Calculated properties

With HSE06 with spin–orbit coupling, we obtain for the Si/GeSn (Sn content 3.125%) interface on a (110) Si$_{0.953}$Ge$_{0.047}$ substrate an electron barrier from the first layer into the second of 0.0746 eV, a hole barrier from the first layer into the second of -1.13 eV, a calculated first layer's gap of 1.11 eV and a calculated second layer's gap of 0.0581 eV.
Calculations on R-3 NaBiO3(0001) on R-3m Sb2Te3(0001) with r²SCAN+rVV10 yield a work of separation of 0.245 J/m², a shortest distance across of 3.13 Å and an interface dipole of -0.437 eV.
Calculations on the (010) surface of AlNi$_4$Ho (space group Cmmm) (no spin) with r2SCAN meta-GGA yield a surface energy of 2.03 J/m².
Calculations on Si (111) on SiO$_2$ (101) [P4$_1$2$_1$2] with r²SCAN+rVV10 yield a shortest distance across of 1.65 Å and an interface dipole of -2.19 eV.
With r²SCAN+rVV10 with HSE06 band edges, we obtain for P2/c ZnWO4(110) on I-42d CuBS2(101) a valence offset (film less substrate) of -2.98 eV and a conduction offset (film less substrate) of -1.37 eV.
With r2SCAN meta-GGA, we obtain for NbP (space group I4$_1$md) a calculated band gap of 0.00 eV. Experimentally, it has a band gap of 0 eV (non-centrosymmetric tetragonal, metallic, no gap).
Calculations on Y$_2$SiO$_5$ ($\bar{1}$11) (X2 oxyorthosilicate structure) covered by Mo (110) with r²SCAN+rVV10 (remark: this method failed a lab check: a work of adhesion's change between two substrates) yield a work of separation of 1.45 J/m², a work of adhesion (at most twice the metal's surface energy) of 1.45 J/m² and a contact angle of 125 degrees.
Calculations on Ca2SnO4 (space group Pbam) with r2SCAN meta-GGA yield a bulk modulus of 132 GPa. In the lab, Ca2SnO4 (Pbam) shows a bulk modulus of 125 GPa (orthorhombic Pb2PtO4-type, 300 K, high-pressure synchrotron powder XRD).
With r2SCAN meta-GGA, we obtain for Lu$_3$Si$_5$ in contact with SiGe (100) an interface energy of 0.827 J/m².
With r²SCAN+rVV10, we obtain for Hf3N2 (space group Immm) a formation energy of -1.61 eV per atom.
Calculations on Al0.125Ga0.875N/In0.25Ga0.75N on GaN(0001) with HSE06 with spin–orbit coupling (remark: this method failed a lab check: barrier for holes) yield a hole barrier from the first layer into the second of -0.369 eV.
Calculations on Fm-3m Au(111) on Fm-3m Li2S(111) with r²SCAN+rVV10 (remark: this method failed a lab check: work of separation) yield a work of separation of 0.665 J/m².
Calculations on Fm-3m NaBr(100) on R-3m CuAlO2(01-12) with r²SCAN+rVV10 with HSE06 band edges yield a valence offset (film less substrate) of -1.38 eV and a conduction offset (film less substrate) of 0.457 eV.
With r²SCAN+rVV10, we obtain for Cu (111) on Ta$_2$O$_5$ (110) (remark: this method failed a lab check: work of separation) a work of separation of 1.04 J/m².
With r²SCAN+rVV10, we obtain for P63/m Si3N4(11-20) on P42/mnm TiO2(110) a work of separation of 2.17 J/m², a shortest distance across of 1.65 Å and an interface dipole of 1.51 eV.
Calculations on P63/mmc Co(0001) on F-43m ZnS(111)A with r²SCAN+rVV10 yield a shortest distance across of 2.11 Å and an interface dipole of -0.643 eV.